Computed values

Co3Si (Pm-3m); SevenNet-l3i5 (machine-learned potential); average volume per atom 10.6 Å3/atom
monoclinic In2Al2SbAs3 (#8); r2SCAN; average volume per atom 27.0 Å3/atom
trigonal Li3CeBi2 (#164), -0.75% biaxial strain in the (10-10) plane; HISS; average volume per atom 23.8 Å3/atom; vs lab value: unstrained Li3CeBi2 (P-3m1): volume 23.63 Å³/atom (200 K, diffraction)
rhombohedral AuCN (#160); HSE06+D3; average volume per atom 20.7 Å3/atom
tetragonal ScPt2In (#119); HISS; average volume per atom 17.2 Å3/atom
tetragonal MgMoO4 (#141); PET-OMat-S (machine-learned potential); average volume per atom 12.9 Å3/atom; vs lab value: MgMoO4 (C2/m): volume 13.23 Å³/atom (293 K, diffraction)
orthorhombic ordered Ga0.5Al0.5Sb (#26); PBEsol; average volume per atom 28.8 Å3/atom
tetragonal Al2CTe (#115); MACE-MPA-0 (machine-learned potential) (remark: doubtful: it relaxed to a cell whose proportions differ from the given one's by over 8%); average volume per atom 18.7 Å3/atom
Ti8CN (Fm-3m); HSE06; average volume per atom 14.5 Å3/atom
tetragonal Y3ZnAl2 (#123); HSE06; average volume per atom 23.2 Å3/atom
hexagonal Ni6HfAl (#187); rev-vdW-DF2; average volume per atom 12.0 Å3/atom
cubic LiAgS (#216); LDA; average volume per atom 16.6 Å3/atom
D022 TaPd3, +1.5% biaxial strain in the (001) plane; PBEsol; average volume per atom 15.1 Å3/atom; vs lab value: unstrained TaPd3 (I4/mmm): volume 15.01 Å³/atom (diffraction)
InGa2P2Sb (Cm); r2SCAN; average volume per atom 24.9 Å3/atom
orthorhombic La2Ga3Ge (#25); r²SCAN+SOC; average volume per atom 23.5 Å3/atom
monoclinic MgCdSeS (#7); PET-OMat-S+D3(BJ) (machine-learned potential); average volume per atom 24.4 Å3/atom